Simulation summary

| Compound | Symmetry | Case | experiment | Method | Remark | Result |
|---|---|---|---|---|---|---|
| NaAsSe2 | Pbca | - | NaAsSe2 (gamma, monoclinic Pc): band gap 1.87 eV (powder, 300 K, diffuse reflectance) | r2SCAN0 | - | theoretical band gap 2.6 eV |
| rock-salt chromium nitride | Fm-3m | geometry: r2SCAN | ordered moment 2.4 μB (for Cr, in the orthorhombic phase below the Néel point, by neutron diffraction) | PBEsol with its own U and V | - | Cr spin magnetic moment m_s 2.55 μ_B |
| lithium metasilicate | Cmc21 | - | formation enthalpy -381.2 kcal/mol (single crystal, 298 K) | MACE-MPA-0 (a learned potential that was trained on PBE), at its own relaxed structure and not DFT's | - | heat of formation -2.5 eV/atom |
| orthorhombic terbium manganite | - | - | a = 5.856, b = 7.401, c = 5.302 Å (diffraction, on the paper's own axes) | B3LYP | - | unit-cell edge length a 5.967 angstrom; unit cell dimension b 7.378 angstrom; cell length c 5.342 angstrom |
| Ca3Ga3TaSi2O14 | P321 | - | - | r2SCAN+D4 | - | bulk modulus B_0 115 GPa |
| rock-salt PbSe | Fm-3m | on the r2SCAN+rVV10 structure | smallest direct gap 0.29 eV (rocksalt, 300 K, direct) | G₀W₀@r2SCAN, plus r2SCAN's shift by spin-orbit coupling | - | theoretical E_g (direct) 0.32 eV |
| natrotantite (Na2Ta4O11) | - | geometry: r2SCAN | smallest direct gap 4.5 eV (powder, UV-vis diffuse reflectance) | B3LYP | - | theoretical E_g (direct) 5.48 eV |
| potassium lead chloride | P21/c | - | - | optB88-vdW | it relaxed far from the starting structure | heat of formation -1.6 eV/atom |
| V5Ge3 | I4/mcm | - | formation enthalpy -331.8 kJ/mol, or -0.4299 eV/atom (tetragonal, 298 K) | PBE+D3 | - | heat of formation -0.4 eV/atom |
| rhombohedral lanthanum aluminate | R-3c | - | band gap 5.6 eV (single crystal, optical measurement) | rVV10 | - | theoretical band gap 3.9 eV |
| CsSc(SeO3)2 | Pnma | - | - | r²SCAN | - | heat of formation -1.9 eV/atom |
| rhombohedral titanium trifluoride | R-3c | - | - | GGA-PBE | - | Ti spin magnetic moment m_s 0.72 μ_B |